Simulation summary

Crystal & Space group & System & measured & Theory & Remark & Calculated energy band gap [eV] \\
\hline
HP3-silicon disulfide & - & (001) in-plane biaxial strain of +1.6%, no out-of-plane cell relaxation & - & GW (G0W0 from r2SCAN) & - & 4.89 \\
ordered In$_{0.2}$Ga$_{0.8}$N & No. 119 & - & In0.2Ga0.8N (alloy, P63mc): band gap 2.58 eV (film, 51 nm, band-edge photoluminescence peak) & evGW@r2SCAN & - & 2.29 \\
BiHgBa$_{2}$Sb & No. 11 & - & - & BLYP & - & 0.00 \\
Be4CdTe5 & I-4m2 & +1.6% uniaxial strain along [001] & - & HISS & doubtful: the k-points may have missed a band edge, or a crossing of bands & 2.74 \\
LiZrMg$_{2}$ & No. 123 & lattice fixed to that of Mg$_{2}$ZrCu & - & HSE12 & - & 0.00 \\
ordered Cd$_{0.75}$Zn$_{0.25}$S & No. 115 & - & - & GW (G0W0 from PBEsol) & - & 2.04 \\
Al$_{2}$ScLuO$_{6}$ & No. 146 & - & - & r2SCAN+D3(BJ)-ATM & - & 5.35 \\
ordered RuNiGe$_{0.5}$Si$_{0.5}$ & No. 99 & - & - & LAK & - & 0.00 \\
Pt$_{2}$SnS$_{2}$Se$_{4}$ & No. 12 & - & - & HISS+SOC & - & 1.25 \\
PtMnBr$_{6}$ & No. 148 & - & - & HISS & - & 2.63 \\
InS (indium monosulfide) & No. 58 & (001) in-plane biaxial strain of +1.6%, no out-of-plane cell relaxation & unstrained InS (Pnnm): band gap 1.9 eV (single crystal, 300 K, optical measurements) & PBEsol+D3(BJ) & doubtful: the result may owe much to the strain of another method's geometry & 1.36 \\
Cd$_{2}$SiS$_{4}$ & No. 121 & +2% [100] uniaxial strain & - & hybrid DFT (HSE06) & - & 3.14 \\
Pd$_{4}$S (tetrapalladium sulfide) & No. 114 & ε = +3.6% along [100], all other strain components zero & - & DFT (r2SCAN) & - & 0.00 \\
Pd2Ga3 & P-3m1 & - & - & rVV10 & - & 0.00 \\
Cu$_{3}$MgB & No. 221 & - & - & vdW-DF3-opt1 & - & 0.00 \\
Ta3Cu & Pm-3n & - & - & DFT-PBEsol & - & 0.00 \\
CdCu$_{2}$GeSeTe$_{3}$ & No. 8 & - & - & LAK & - & 0.27 \\
Ca$_{2}$O$_{5}$I & No. 5 & - & - & hybrid DFT (HSE06) & - & 0.00 \\
CoAu3 & R-3m & - & - & hybrid DFT (HSE06) & - & 0.00 \\
GeTe$_{2}$ (germanium ditelluride) & No. 164 & lattice fixed to that of SiTe$_{2}$ & GeTe2 (amorphous): optical gap 0.85 eV (film, as-deposited, 100 nm thick, Tauc plot) & hybrid DFT (HSE06) & - & 0.00 \\
In$_{3}$Se$_{2}$ & No. 12 & - & - & hybrid DFT (HSE06) & - & 0.00 \\
Cs$_3$TaO$_2$S$_2$ & #44 & on the lattice of Cs3VO2S2 & - & DFT (r2SCAN) & doubtful: it relaxed to a cell whose proportions differ from the given one's by over 8% & 3.75 \\
Al$_{2}$InP$_{3}$ & No. 119 & under an applied pressure of 4 GPa & - & hybrid DFT (HSE06) & - & 2.18 \\
Ga$_{2}$ZnSTe$_{2}$Se & No. 1 & (100) in-plane biaxial strain of +1.6%, no out-of-plane cell relaxation & - & hybrid DFT (HSE06) & - & 1.74 \\